Calculated properties

DFT-r2SCAN predicts that orthorhombic Ca1 F6 Hg1 Mg1 in Imm2 has a cell volume per atom of 12.6 Å³ per atom. DFT-HSE06 predicts that rhombohedral Al2 Bi3 Ga1 H3 Rb3 in R3 has a cell volume per atom of 28.3 Å³ per atom. AM05 gives tetragonal Cu1 Li4 in I4/mmm a cell volume per atom of 16.3 Å³ per atom. MACE-MPA-0 (machine-learned potential) predicts that trigonal Au1 Ga3 Sc2 in P3m1 has a cell volume per atom of 18.5 Å³ per atom. DFT-r2SCAN gives tetragonal Al2 Fe1 Ir2 Pd1 Ti2 in P-4m2 (-1% biaxial strain in the (001) plane) a cell volume per atom of 13.9 Å³ per atom. DFT-r2SCAN gives monoclinic Ag1 Br1 Ca1 I2 in C2 a cell volume per atom of 34.0 Å³ per atom. rMS-RPBEl gives orthorhombic Hf2 N1 Zr1 in Cmmm a cell volume per atom of 17.6 Å³ per atom. BEEF-vdW predicts that rhombohedral Se2 Zr1 in R-3m (+0.75% biaxial strain in the (0001) plane) has a cell volume per atom of 28.8 Å³ per atom. DFT-r2SCAN predicts that monoclinic As1 Sc1 Se3 in P21/m has a cell volume per atom of 24.9 Å³ per atom. DFT-PBEsol predicts that tetragonal ordered ZnIn0.5Ga0.5 in P4/mmm has a cell volume per atom of 17.9 Å³ per atom. rVV10 predicts that monoclinic P1 S2 in P21 has a cell volume per atom of 22.6 Å³ per atom. BLYP predicts that tetragonal Al1 In1 Mg1 Se4 in I-4 has a cell volume per atom of 30.0 Å³ per atom. rev-vdW-DF2 gives tetragonal Br5 Cs2 I1 Zr1 in I4mm (+1.6% biaxial strain in the (100) plane) a cell volume per atom of 38.3 Å³ per atom. vdW-DF3-opt2 gives cubic Cr1 Ta1 in Pm-3m a cell volume per atom of 14.5 Å³ per atom. DFT-PBEsol predicts that monoclinic Mg1 Na1 O2 Rb1 in C2/c (at 20 GPa) has a cell volume per atom of 12.7 Å³ per atom. DFT-r2SCAN predicts that CaMgZnAl in F-43m (at 1.5 GPa) has a cell volume per atom of 20.4 Å³ per atom. r²SCAN+D3(BJ) gives trigonal As1 Ga1 Ge1 S1 in P3m1 a cell volume per atom of 23.0 Å³ per atom. In the lab, B1 Br3 (P63/m) at ambient pressure shows a volume of 30.65 Å³/atom (diffraction). vdW-DF-cx gives hexagonal B1 Br3 in P63/m (at 1 GPa) a cell volume per atom of 25.5 Å³ per atom. PET-OMat-S (machine-learned potential) predicts that CdTa3B8 in P6/mmm has a cell volume per atom of 10.5 Å³ per atom. In the lab, unstrained PtIn2 (Fm-3m) shows a volume of 21.48 Å³/atom (diffraction). HSE03+SOC predicts that fluorite-type PtIn2 (+2.25% uniaxial strain along [110]) has a cell volume per atom of 22.1 Å³ per atom. DFT (LDA) predicts that trigonal I2 Se1 Sr2 in P-3m1 has a cell volume per atom of 36.0 Å³ per atom. DFT-HSE06 predicts that rhombohedral Ag1 As1 Sr2 in R-3m has a cell volume per atom of 35.2 Å³ per atom. When unstrained Cu1 Ni2 Sn1 (Fm-3m) is measured, the volume is 13.05 Å³/atom (diffraction). SCAN+rVV10 predicts that tetragonal Cu1 Ni2 Sn1 in I4/mmm (+1% biaxial strain in the (001) plane) has a cell volume per atom of 12.7 Å³ per atom. SevenNet-l3i5 (machine-learned potential) gives trigonal Br1 I2 K3 in P-3m1 a cell volume per atom of 43.6 Å³ per atom. DFT-PBEsol predicts that K3MgZnBiO6 in C2 has a cell volume per atom of 13.6 Å³ per atom. DFT-r2SCAN gives rhombohedral Al1 In1 Mg1 O4 in R3m (+1% uniaxial strain along [0001]) a cell volume per atom of 11.2 Å³ per atom. DFT-r2SCAN predicts that trigonal In2 Te1 in P-3m1 has a cell volume per atom of 31.2 Å³ per atom. DFT (LDA) gives rhombohedral ordered Cd0.8Mg0.2S0.6Te0.4 in R3m a cell volume per atom of 27.5 Å³ per atom. DFT (LDA) predicts that rhombohedral Mg1 Se2 Sr1 in R-3m has a cell volume per atom of 24.0 Å³ per atom. DFT-r2SCAN gives cubic Li1 Mg1 Rh2 in Fm-3m a cell volume per atom of 13.6 Å³ per atom. PET-OMAD-S (machine-learned potential) gives tetragonal Al2 Bi3 In2 P1 in P-4m2 a cell volume per atom of 31.5 Å³ per atom. DFT-PBEsol gives monoclinic Au1 Cu1 Pd4 Sn4 in C2/m a cell volume per atom of 18.8 Å³ per atom.